IrBa2O4 (space group P2/m) was studied in SCAN+rVV10, where its magnetic moment per atom equals 0.1 μB per atom. Within DFT-PBEsol, Ga5IrFe4 (space group P4/mmm) is found to have a volume of 12 Å3/atom. Within HSE06+D3, NbOBr2 (space group C2) (remark: doubtful) is found to have a hole conductivity effective mass (directional harmonic mean) of 5.348 mₑ. FeN (space group I4/mmm) was studied in GAM, where its calculated Eg equals 0.0 eV. Within DFT-HSE06, Sr4CaCu (space group P4/mmm) is found to have a min. optical phonon freq. at Γ (imag. as negative) of 31.03 cm^-1. ZnZrMg (space group P4/nmm) ([100]–[001] shear strain: +4.5%) was studied in r2SCAN+D3(BJ)-ATM, where its electronic density of states near the Fermi level (within about 0.2 eV) equals 0.510 states/eV per atom, its strain energy per atom equals 7.931 meV/atom and its shear component of the stress tensor equals 2.942 GPa. Pt3Co (space group Pm-3m) (ε_[110] = +0.75%, uniaxial) was studied in MACE-MPA-0 (machine-learned potential), where its strain energy per atom equals 0.653 meV/atom and its uniaxial stress (tension positive) equals 1.865 GPa. ZrMo2Se8 (space group P-3m1) was studied in rev-vdW-DF2, where its volume equals 29 Å3/atom. Ni2LaMgSb2 (space group P-3m1) was studied in WC, where its electronic density of states near the Fermi level (within about 0.2 eV) equals 0.523 states/eV per atom. Within r2SCAN+rVV10, C3H3BrN2O3 (space group P2_1/m) is found to have an electron effective mass of 4.12 mₑ. CdAl7Ir2Ca2 (space group P2/m) was studied in DFT-PBEsol, where its volume equals 19 Å3/atom. As measured, C6H2F4 (P21/c) has a = 4.472, b = 10.285, c = 6.342 Å (single crystal, 135 K, single-crystal diffraction, on the paper's own axes). C6H2F4 (space group P2_1/c) (under 6 GPa pressure) was studied in r2SCAN+D3(BJ), where its lattice constant a equals 4.154 angstrom, its b equals 9.243 angstrom, its c-axis length equals 5.593 angstrom, its D_calc equals 2.386 g cm⁻³, its mean nearest-neighbour distance equals 1.249 angstrom and its smallest first-neighbour distance of fluorine equals 1.337 angstrom. Within PET-OMat-S (machine-learned potential), CoV7 (space group Im-3m) (remark: without LO-TO splitting) is found to have a highest-frequency Γ mode without LO–TO splitting of 289 cm^-1. Within DFT-PBEsol, Au2CuP (space group P4/mmm) is found to have a volume of 15 Å3/atom. Within GFN1-xTB (tight binding), B4P3As (space group I-42m) (ε_[001] = -2%, uniaxial) is found to have a volume of 12 Å3/atom. C14H18Ag2Cl4N2 (space group C2/m) (+1.5% biaxial strain parallel to (001)) was studied in r2SCAN+D3(BJ), where its strain energy per atom equals 0.413 meV/atom and its mean in-plane normal stress in the tension-positive convention equals 0.390 GPa. Rh5Sn3 (space group Cmmm) was studied in DFT-PBEsol, where its ΔHf equals -0.4 eV/atom. AlNi6Hf (space group Amm2) was studied in MACE-MPA-0 (machine-learned potential), where its modulus of rigidity (Hill average) equals 83.65 GPa, its Young's modulus (Voigt–Reuss–Hill average) equals 216.2 GPa, its ν (Hill average) equals 0.292, its longitudinal wave speed cL in a polycrystal equals 5.475 km/s, its polycrystalline shear wave velocity equals 2.966 km/s and its elastic Debye temperature θD equals 428.4 K. When unstrained Tl3AsSe3 (R3m) is measured, the volume is 28.50 Å³/atom (diffraction). Tl3AsSe3 (space group R3m) (ε_[1-100] = +2.25%, uniaxial) was studied in rev-vdW-DF2, where its volume equals 30 Å3/atom. Within DFT-HSE06, Pb3SeTe2 (space group Immm) is found to have a calculated minimum vertical band gap of 0.982 eV. Within DFT-PBEsol, Cu4BeS5 (space group R3m) is found to have an electronic density of states near the Fermi level (within about 0.2 eV) of 0.626 states/eV per atom. As measured, unstrained Ru2Sr3O7 (I4/mmm) has a volume of 12.96 Å³/atom (diffraction). Within MACE-MPA-0 (machine-learned potential), Ruddlesden–Popper Ru2Sr3O7 (space group I4/mmm) (-2% biaxial strain parallel to (110)) is found to have a volume of 13 Å3/atom. Within rVV10, AgY4Mg3 (space group P4/mmm) (-0.5% biaxial strain parallel to (110)) is found to have an electronic density of states near the Fermi level (within about 0.2 eV) of 1.140 states/eV per atom. Within PET-MAD-S 1.6 (machine-learned potential), AgZrHf (space group P4/mmm) is found to have a modulus of rigidity (Hill average) of 44.84 GPa, a Young's modulus (Voigt–Reuss–Hill average) of 117.1 GPa, a structural energy difference relative to the P4/nmm form of 1.54 meV/atom, a ν (Hill average) of 0.305, a longitudinal wave speed cL in a polycrystal of 4.002 km/s and a polycrystalline shear wave velocity of 2.119 km/s.